Calculated properties

We ran r²SCAN on YAu$_3$O$_6$ in C2/m and found that its mean atomic volume is 14.1 Å³/atom.
We ran EV93 on Pb5MgSe3Te3 in P3m1 and found that its hole effective mass (harmonic mean over directions) is 0.168 m_0.
Measurements on unstrained Cr5B3 (I4/mcm) find a volume of 9.91 Å³/atom (diffraction). We ran HISS on Cr$_5$B$_3$ in I4/mcm (+1.5% biaxial strain in the (001) plane) and found that its mean atomic volume is 8.9 Å³/atom.
We ran r²SCAN on Bi$_3$O$_4$Cl in P4/mmm and found that its bulk modulus is 72 GPa.
When Sc$_2$Al$_3$P$_3$S$_3$ in Pmm2 is calculated with r²SCAN, the mean atomic volume is 23.7 Å³/atom.
We ran MACE-MPA-0 (machine-learned potential) on In$_6$AlP$_3$As$_4$ in R3m and found that its formation energy per atom is -0.06 eV per atom.
We ran r²SCAN on BaGeBr$_6$ in Fm-3m and found that its mean atomic volume is 45.4 Å³/atom.
When CaRuPb2O6 in R-3 (+1.5% uniaxial strain along [1-100]) is calculated with HSE, the net magnetization is 0.20 μ_B/atom.
When MoWZr2S8 in P3m1 is calculated with optB86b-vdW, the D(E) averaged from about 0.4 eV below to about 0.4 eV above E$_F$ is 0.237 states/eV per atom.
When Pb$_2$HgSe$_2$Cl$_2$ in C2/m is calculated with mBEEF (remark: doubtful: it includes the strain energy of another functional's geometry), the formation energy per atom is -0.70 eV per atom.
When hcp Ru in P63/mmc (-1.5% uniaxial strain along [11-20]) is calculated with LDA, the D(E) averaged from about 0.2 eV below to about 0.2 eV above E$_F$ is 0.767 states/eV per atom, the mean Fermi velocity ⟨v$_F$⟩ is 6.813 10⁵ m/s, the elastic strain energy is 5.991 meV/atom and the σ$_{uniaxial}$ (tensile > 0) is -9.072 GPa.
When Mo$_2$CoPt$_2$CuAl$_2$ in P-4m2 is calculated with r²SCAN (remark: doubtful: a missing or small moment may come from starting with too little spin, or none), the D(E) averaged from about 0.2 eV below to about 0.2 eV above E$_F$ is 0.976 states/eV per atom.
We ran PBEsol+DMFT on SrWNiAs$_2$ in I-4m2 and found that its largest screened d-shell local moment in the paramagnetic phase is 0.053 μB, its largest unscreened (instantaneous) d-shell local moment is 0.978 μB and its quasiparticle mass renormalisation is 1.058.
When SrLa$_2$Nb$_2$O$_9$ in I4/mmm is calculated with vdW-DF-C09 (remark: doubtful: it includes the strain energy of another functional's geometry), the formation energy per atom is -3.46 eV per atom.
We ran SevenNet-l3i5+D3(BJ) (machine-learned potential) on Ag$_5$PO$_4$F$_2$ in Amm2 (+3% uniaxial strain along [100]) and found that its mean atomic volume is 13.9 Å³/atom.
When Cd4Zn2S3Te3 in Cm (-1% biaxial strain in the (001) plane) is calculated with HSE, the a is 22.55 angstrom, the b-axis length is 4.212 angstrom, the cell length c is 6.979 angstrom, the density is 5.308 g/cc, the mean nearest-neighbor separation is 2.539 angstrom and the minimum distance from S to its nearest neighbors is 2.444 angstrom.
When Hg$_3$S$_2$Se in P6$_3$mc (at 2 GPa) is calculated with MACE-MPA-0 (machine-learned potential), the mean atomic volume is 27.3 Å³/atom.
We ran r²SCAN on Ta$_4$Mo$_3$Ir in Pmmm (+1.6% biaxial strain in the (001) plane) and found that its a is 3.277 angstrom, its b-axis length is 4.599 angstrom, its cell length c is 8.887 angstrom, its density is 14.92 g/cc, its mean nearest-neighbor separation is 2.750 angstrom and its minimum distance from Ta to its nearest neighbors is 2.726 angstrom.
We ran LDA on NiO in Fm-3m (-0.8% biaxial strain in the (001) plane) (remark: not the ground state) and found that its net magnetization is 0.00 μ_B/atom.
When BaRhIrSn$_2$ in I-4m2 is calculated with PET-OMAD-S (machine-learned potential), the elastic stiffness c44 is 39.02 GPa, the Poisson's ratio (Voigt–Reuss–Hill average) is 0.301, the longitudinal sound speed in the polycrystalline material is 3.585 km s⁻¹, the transverse elastic wave velocity in the polycrystal is 1.914 km s⁻¹ and the Debye temperature from elastic constants is 223.0 K.
When SrPb$_2$Te$_3$ in P-3m1 is calculated with WC, the computed smallest direct gap is 1.080 eV.
When AlGa2N3 in P-3m1 is calculated with optB88-vdW (remark: doubtful: it includes the strain energy of another functional's geometry), the formation energy per atom is -0.48 eV per atom.
When AsGaO$_3$ in P4mm is calculated with rev-vdW-DF2, the electron effective mass is 0.32 m_0.
Experiment gives unstrained C10H10O2S2 (C2/c) a volume of 10.54 Å³/atom (153 K, diffraction). When C10H10O2S2 in C2/c (+1.5% biaxial strain in the (010) plane) is calculated with r2SCAN+rVV10, the mean atomic volume is 10.3 Å³/atom.